Calculated properties

DFT (r2SCAN) run on Al₂CrO₄ in Imma, orthorhombic finished: D_calc = 4.15 g cm⁻³, cohesive energy (E_coh) = 5.91 eV per atom
DFT (r2SCAN) run on KHCO₃ in P2₁/c, monoclinic finished: optical dielectric constant calculated with r2SCAN = 2.24
DFT (r2SCAN) run on LiYSe₂ in I4₁/amd, tetragonal finished: reaction energy for loss of selenium as a solid = 3.37 eV per atom, mass of selenium liberated in step 1 relative to initial sample mass = 15.6 %
DFT (r2SCAN) run on NaHF(BF₄) in P1̄, triclinic finished: calculated bandgap energy = 8.6 eV
DFT (r2SCAN) run on UVS₃ in Pnma, orthorhombic finished: magnetization M = 1.0 μB/atom
DFT (r2SCAN) run on LiLaSnP₂ in P2₁/c, monoclinic finished: E_form = -1.0 eV per atom
r2SCAN+rVV10 run on CsPbScSe3 in Cmcm finished: magnetization M = 0.0 μB/atom
DFT (r2SCAN) run on Al₂CrSe₄ in P4₂/mnm, tetragonal finished: volume = 26 Å3/atom
DFT (PBE) run on TiWB₄ in Immm, orthorhombic finished: magnetization M = 0.0 μB/atom
hybrid DFT (HSE06) run on Li₂TiN₂ in P3̄m1, trigonal finished: magnetization M = 0.0 μB/atom
PBE+D3 run on AgSe₂O₅ in I4̄, tetragonal finished: E_form = -0.4 eV per atom
DFT (r2SCAN) run on BaCrRuH₇ in P4₂/mmc, tetragonal finished: E_form = -0.2 eV per atom
r2SCAN+U run on Ca₃EuN₂H₂ in Pm, monoclinic finished: ΔE(2+ → 3+) = 0.67 eV per ion, (V_divalent − V_trivalent)/V_divalent = 4.6 %
r2SCAN+rVV10 run on vacancy-ordered double perovskite Cs₂HfBr₆ finished: calculated minimum direct band gap = 3.62 eV
DFT (r2SCAN) run on EuAuSb in P6₃/mmc, hexagonal finished: max. atomic moment = 6.91 Bohr magnetons, magnetization = 1.01 T, unsigned degree of spin polarisation at E_F = 79 %, energy of the lowest non-ferromagnetic order relative to the ferromagnetic state = 5 meV per magnetic atom [measured: saturation moment per atom 2.273 μB (single crystal, in a saturating field, in the basal plane, Isothermal magnetization at 2 K)]
DFT (r2SCAN) run on Ba₆MnHg₂Ge in P4/nmm, tetragonal finished: max. atomic moment = 3.90 Bohr magnetons, magnetization = 0.01 T, energy of the lowest non-ferromagnetic order relative to the ferromagnetic state = -159 meV per magnetic atom